Simulation summary

Formula  Symmetry  Case  measured  Functional  Remark  Volume [Å³/atom]
orthorhombic chromium vanadate  -  -  volume = 11.38 Å³/atom (diffraction)  r2SCAN  not the ground state  11.5
titanium nitride  -  -  volume = 9.49 Å³/atom (diffraction)  CHGNet 0.3.0 (machine-learned potential)  -  9.6
Cu10 La1 Na1  No. 191  -  -  PBEsol  -  14.6
D022 TaGa3  -  -  volume = 16.05 Å³/atom (diffraction)  LDA  -  15.0
O2 Sn1 Zn1  No. 6  under an applied pressure of 16 GPa  -  PBEsol  -  12.7
Fe3 Mn1 Pd2 Pt2  No. 47  +2.4% [100] uniaxial strain  -  MACE-MPA-0 (machine-learned potential)  -  14.2
Ti1 W1  No. 166  -  -  PET-OMat-S (machine-learned potential)  -  16.6
HfZrSi2O8  Pmmm  -  -  r2SCAN  -  10.4